Simulation summary

When the Ta-W-Co compound Ta₂WCo₉ (R3m, #160) is calculated with r2SCAN meta-GGA, the lattice constant a is 5.087 Å, the unit-cell edge length c is 18.50 Å, the calculated density is 12.93 g/cc, the mean NN distance is 2.459 Å, the shortest Ta nearest-neighbour distance is 2.544 Å and the longest center-to-vertex distance in the Ta coordination polyhedron is 2.594 Å.
We ran r2SCAN meta-GGA on the Co-Pt-Ni compound CoPt₄Ni₃ (I4/mmm, #139) and found that its V/N is 13.2 Å^3/atom.
When cadmium magnesium zinc telluride (CdMg₂ZnTe₄) (Pmm2, #25) is calculated with MS1, the directionally averaged hole effective mass (harmonic mean) is 0.326 m0.
When NbS₂ (niobium(IV) sulfide) (P6₃/mmc, #194) is calculated with r²SCAN+D3(BJ), the lattice constant a is 3.351 Å, the unit-cell edge length c is 23.58 Å, the calculated density is 4.548 g/cc, the mean NN distance is 2.472 Å, the shortest S nearest-neighbour distance is 2.468 Å and the longest center-to-vertex distance in the S coordination polyhedron is 2.475 Å. Experiment gives NbS2 (phase not stated) a density of 4.4 g/cm³.
When HfRh3B (Pm-3m) is calculated with DFT (PBEsol), the bulk modulus B0 is 248 GPa.
We ran r²SCAN+D3(BJ) on CCl₃F₃Sn (C2/m, #12) (remark: doubtful) and found that its electron effective mass m* is 2.42 m0.
When zinc magnesium sulfide (ZnMg₃S₄) (P-43m, #215) is calculated with r2SCAN meta-GGA, the Hill-averaged shear modulus GH is 16.46 GPa, the polycrystalline Young's modulus (Hill) is 41.56 GPa, the C11 is 52.75 GPa, the C12 is 17.27 GPa and the C44 is 15.67 GPa.
We ran TPSS on C₂₀H₁₇N₃O₃ (P1, #1) (remark: doubtful) and found that its electron effective mass m* is 4.99 m0.
We ran DFT-LDA on the Rh-Pd-Ni-Sn compound RhPdNi₂Sn₂ (P4mm, #99) (remark: doubtful: it includes the strain energy of another functional's geometry) and found that its E_f is -0.29 eV/atom.
We ran HSE06 hybrid DFT on InBSb₂ (P3m1, #156) (remark: doubtful: it includes the strain energy of another functional's geometry) and found that its E_f is 0.32 eV/atom.
We ran MACE-MPA-0 (machine-learned potential) on the Pd-Ni compound PdNi₆ (R-3m, #166) and found that its V/N is 11.7 Å^3/atom.
When the In-Cd-Bi compound InCdBi (Pnma, #62) is calculated with MACE-MPA-0 (machine-learned potential), the V/N is 28.9 Å^3/atom.
We ran r²SCAN+D3(BJ) on Ta₄SeS₁₁ (Pm, #6) (ε_biax = +1% in the (010) plane) and found that its V/N is 19.2 Å^3/atom.
When RhCaO₆Br (P312, #149) (ε_biax = -1.2% in the (0001) plane) is calculated with r2SCAN meta-GGA, the theoretical lowest direct band-gap energy E_dir is 1.149 eV.
We ran r²SCAN+rVV10 on the Rh-Ru compound RhRu₇ (Fm-3m, #225) and found that its V/N is 13.4 Å^3/atom.
When Pb₄Mg₂I₁₁Br (Pm, #6) is calculated with rVV10, the min. optical phonon freq. at Γ (imag. as negative) is 13.52 cm^-1.
When Li₂ZrF₆ (dilithium hexafluorozirconate) (P-31m, #162) is calculated with DFT (PBEsol), the V/N is 11.1 Å^3/atom. When it is measured, the volume is 11.09 Å³/atom (diffraction).
When Ti (titanium) (Im-3m, #229) is calculated with PET-MAD-S 1.6 (machine-learned potential), the V/N is 17.3 Å^3/atom. Experiment gives it a volume of 17.68 Å³/atom (298 K, diffraction).
When BaC₂ (barium dicarbide) (C2/m, #12) is calculated with GW (G₀W₀@PBE), the theoretical Eg is 3.63 eV.
We ran revM11 on orpiment (arsenious sulfide) (P2₁/c, #14) (under uniaxial strain of -1.2% in the [001] direction) and found that its theoretical lowest direct band-gap energy E_dir is 8.065 eV. As measured, unstrained As2S3 (phase not stated) has a smallest direct gap of 2.8 eV (single crystal, absorption).
When strontium copper iron fluoride (SrCuFe₂F₈) (Cmmm, #65) is calculated with r2SCAN meta-GGA, the maximum local spin moment is 3.929 μ_B.
When C₅FeO₅ (C2/c, #15) is calculated with HSE06+D3, the lattice constant a is 11.73 Å, the unit cell dimension b is 6.744 Å, the unit-cell edge length c is 9.307 Å, the calculated density is 1.859 g/cc, the mean NN distance is 1.202 Å and the lattice angle β of the conventional cell is 108.1 degrees. Experimentally, it has a = 11.71, b = 6.8, c = 9.28 Å (X-ray diffraction, on the paper's own axes).
When tantalum niobium sulfide (TaNb₃S₈) (Imm2, #44) (4.5 GPa) is calculated with r²SCAN+D3(BJ), the theoretical Eg is 0.00 eV.
When Zn₃HgSTe₃ (R3m, #160) (ε_biax = +1.5% in the (0001) plane) is calculated with HSE06 hybrid DFT, the theoretical lowest direct band-gap energy E_dir is 0.630 eV.